DFT results

formula; space group; case; experimental value; theory; remark; result
YPSe₄; P1̄; -; -; MACE-MPA-0+D3(BJ) (machine-learned potential); -; lowest optical phonon frequency at Γ (imaginary shown as negative) 43.84 cm-1
Cd2Hg3STe4; Cm; -1.6% uniaxial strain along [010]; -; PBEsol0+SOC; -; "calculated lowest direct bandgap 0.690 eV; E(ε) − E(0) 1.248 meV atom⁻¹; uniaxial stress (+ tensile, − compressive) -0.813 GPa"
Pd4Ni; C2/m; -; -; DFT-r2SCAN; doubtful; total magnetic moment per atom 0.5 μB per atom
YPdAs; Pnma; -; -; DFT-PBEsol; -; "shear modulus (VRH average) 61.30 GPa; Young's modulus (Voigt–Reuss–Hill average) 157.5 GPa; ν_VRH 0.285; longitudinal wave velocity of the polycrystalline aggregate 5.030 km s⁻¹; transverse elastic wave velocity in the polycrystal 2.760 km s⁻¹; θ_D^el 345.8 K"
orthorhombic SnS; Pnma; biaxial ε_∥ = +1.5%, (001) plane; -; MACE-MPA-0 (machine-learned potential); -; lowest optical phonon frequency at Γ (imaginary shown as negative) 25.03 cm-1
wurtzite CdTe; P63mc; +2% biaxial strain in the (11-20) plane; unstrained CdTe (F-43m): volume = 34.01 Å³/atom (diffraction); Stillinger-Weber (force field); -; volume per atom 35 A^3/atom
ordered W₀.₇₅Mo₀.₂₅S₁.₂₅Se₀.₇₅; P3m1; [112̄0] axis strained uniaxially by -0.8%; -; B3LYP; -; calculated lowest direct bandgap 1.944 eV
CoNi3Si8; Pm-3m; -0.75% uniaxial strain along [110]; -; DFT-PBEsol; -; volume per atom 13 A^3/atom
CsScS₂; C2/c; -; -; r²SCAN+SOC; -; hole effective mass (harmonic mean over directions) 1.623 m_0
CrRe₃Fe₂Al₂; Fmmm; -; -; optB88-vdW; doubtful: it includes the strain energy of another functional's geometry; formation energy 0.0 eV/atom
α-PbBiVO₅; -; [001] axis strained uniaxially by -0.5%; -; DFT-r2SCAN; -; calculated lowest direct bandgap 3.126 eV
Li₃Au₃HF₅; Cm; -; -; DFT-r2SCAN; -; electron effective mass m* 1.17 m_0
MgCrO2; P4/mmm; -; -; DFT-HSE06; "not the ground state; doubtful: it relaxed to a cell whose proportions differ from the given one's by over 8%"; lowest optical phonon frequency at Γ (imaginary shown as negative) 216.8 cm-1
CeSn₃O₈; Pm3̄m; -; -; DFT-PBEsol; -; "hole effective mass (harmonic mean over directions) 1.564 m_0; highest Γ-point phonon frequency of the simulation cell 641.2 cm-1"
MgAg₂SiS₄; I4̄; -; -; PET-MAD-S 1.6 (machine-learned potential); without LO-TO splitting; maximum zone-center phonon frequency (no LO-TO splitting) 478 cm-1
Li2TlGaTe4; I-4; -; -; DFT (LDA); -; hole effective mass (harmonic mean over directions) 0.342 m_0